With PBE, we obtain for potassium chromium sulfide (K3Cr4S8) in R-3m, No. 166 a max. atomic moment of 2.83 Bohr magnetons, a saturation magnetization of 0.41 T, an absolute value of the spin polarization at EF of 100 % and a ferromagnetic stabilization energy relative to the lowest competing magnetic order of 41 meV per magnetic atom.
With r²SCAN, we obtain for cesium bismuth oxide (Cs5BiO5) in Cm, No. 8 a formation energy from the elements of -1.3 eV/atom.
With r²SCAN, we obtain for gadolinium boride (GdB6) in Pm-3m, No. 221 a cell volume per atom of 10 Å³/atom. Experimentally, it has a volume of 9.93 Å³/atom (diffraction).
With r²SCAN+rVV10, we obtain for sodium gold antimonide (NaAuSb) in P6_3mc, No. 186 a calculated Eg of 0.0 eV.
With r²SCAN, we obtain for cubic CaRbF3 a formation energy from the elements of -3.7 eV/atom.
With r²SCAN+rVV10, we obtain for magnesium scandium aluminum selenide (Mg2ScAlSe5) in P3m1, No. 156 a mass density of 4.20 g/cm^3, a signed distance to the hull of all other phases (positive above) of 18 meV per atom and a crystal binding energy relative to isolated atoms of 4.26 eV/atom.
With PBE, we obtain for cobalt chromium silicide (Co2CrSi) in Fm-3m, No. 225 a mass density of 7.35 g/cm^3, a signed distance to the hull of all other phases (positive above) of 25 meV per atom, a crystal binding energy relative to isolated atoms of 4.99 eV/atom and an electronic density of states at the Fermi level N(EF) of 0.62 per eV per atom.
With r²SCAN, we obtain for SrMnPt2C4N4 in C2/m, No. 12 a calculated Eg of 0.0 eV.
With r²SCAN+U, we obtain for nickel oxide (NiO) in P-3m1, No. 164 a mass density of 6.76 g/cm^3 and a signed distance to the hull of all other phases (positive above) of 17 meV per atom. Measurements on NiO (Fm-3m) find a density of 6.8 g/cm³ (theoretical density).
With r²SCAN, we obtain for Li4CuNBr2 in Immm a formation energy from the elements of -1.0 eV/atom.
Calculations on calcium platinum boride (CaPt6B4) in P-3m1, No. 164 (ISPIN = 1) with r²SCAN yield a mass density of 12.23 g/cm^3, a crystal binding energy relative to isolated atoms of 5.99 eV/atom and an electronic density of states at the Fermi level N(EF) of 0.28 per eV per atom.
With r²SCAN+U, we obtain for Fe2SrSi2O8 in P-3, No. 147 a mass density of 3.36 g/cm^3 and a signed distance to the hull of all other phases (positive above) of 37 meV per atom.
Calculations on lithium vanadium sulfide (LiVS2) in R-3m, No. 166 (share: 18) with HSE06 with 18% exact exchange yield a HSE06 band gap with 18% exact exchange of 1.15 eV.
With PBE, we obtain for Ruddlesden-Popper MnSr2O4 a formation energy from the elements of -2.5 eV/atom.
With r²SCAN+U+rVV10, we obtain for Sr2CoO3F in Fmm2 a calculated Eg of 0.9 eV.
With r²SCAN0, we obtain for lanthanum aluminum fluoride (LaAlF6) in R-3m, No. 166 a formation energy from the elements of -4.3 eV/atom.
Calculations on Lu2Rh3Sn in P63/mmc with r²SCAN yield a cell volume per atom of 18 Å³/atom.
With PBE, we obtain for rhodium antimonide (RhSb3) in Im-3, No. 204 a net magnetization of 0.0 μB/atom.
Calculations on rubidium gallium hydride (RbGaH2) in Cmcm, No. 63 with HSE06 yield a net magnetization of 0.0 μB/atom.
With r²SCAN+rVV10, we obtain for SrSe7O15 in Pm, No. 6 a formation energy from the elements of -1.0 eV/atom.
With diffusion Monte Carlo on cohesion (with LDA's fixed nodes), we obtain for PbGeF8 in Cmmm, No. 65 a DMC atomization energy per atom of 3.71 eV/atom.
With r²SCAN, we obtain for Sr2AuAs in Fm-3m a formation energy from the elements of -1.1 eV/atom.
Calculations on niobium manganese arsenide (NbMnAs) in Pnma, No. 62 with r²SCAN yield a mass density of 8.20 g/cm^3, a signed distance to the hull of all other phases (positive above) of 2 meV per atom, a crystal binding energy relative to isolated atoms of 4.70 eV/atom and an electronic density of states at the Fermi level N(EF) of 0.45 per eV per atom.
Calculations on tantalum rhenium boride (Ta3ReB4) in Immm, No. 71 with PBE yield a formation energy from the elements of -0.5 eV/atom.
Calculations on thallium yttrium tin sulfide (Tl2Y2SnS5) in R3m, No. 160 with r²SCAN+rVV10 yield a calculated Eg of 0.5 eV.
With r²SCAN+U, we obtain for cobalt fluoride (CoF4) in P2_1/c, No. 14 a cell volume per atom of 12 Å³/atom.
With r²SCAN, we obtain for RuAsS in Fdd2 a mass density of 7.08 g/cm^3, a signed distance to the hull of all other phases (positive above) of 15 meV per atom and a crystal binding energy relative to isolated atoms of 4.62 eV/atom. In the lab, RuAsS (arsenopyrite type, P21/c) shows a density of 7.08 g/cm³ (298 K, X-ray density).
With r²SCAN+U fit to orders, mean field, we obtain for cesium nickel palladium fluoride (Cs2NiPdF6) in P4/mmm, No. 123 (transition: Néel) a MFA antiferromagnetic transition temperature T_N by energy-mapping analysis of 899 K.
With r²SCAN+U, we obtain for TiNiO2F2 in I4_1md, No. 109 a ferromagnetic stabilization energy relative to the lowest competing magnetic order of -4 meV per magnetic atom.
Calculations on BaTe2 in I4/mcm with AFQMC on the volume (with the RPA's size correction and r²SCAN+rVV10's curve) yield a volume from auxiliary-field quantum Monte Carlo of 38.48 Å³/atom and an AFQMC bulk modulus of 33 GPa.
Calculations on sodium europium oxide (NaEu2O3) in Immm, No. 71 with r²SCAN yield a cell volume per atom of 15 Å³/atom.
With r²SCAN+rVV10, we obtain for W4VS8Cl2 in P3m1, No. 156 a formation energy from the elements of -1.1 eV/atom.